DFT results

r²SCAN run on monoclinic nickel platinum silicide Ni3PtSi4 (P21/m, no. 11), (012) face (remark: on (012), O next to Si, H to Ni and Pt) finished: DFT-r2SCAN energy of side-by-side H2O dissociation products = -1.46 eV
r2SCAN+rVV10 run on orthorhombic potassium copper zirconium telluride K2Cu2ZrTe4 (Fmm2, no. 42), (010) face finished: surface energy = 0.29 J/m2
r²SCAN run on monoclinic Al2Si2O7 (C2/m, no. 12) finished: net magnetic moment μ = 0.00 μ_B/atom
GGA-PBEsol run on orthorhombic vanadium aluminum germanide V2Al5Ge5 (Cmcm, no. 63) finished: cell volume per atom = 16.2 Å^3/atom [observed: volume 16.61 Å³/atom (293 K, diffraction)]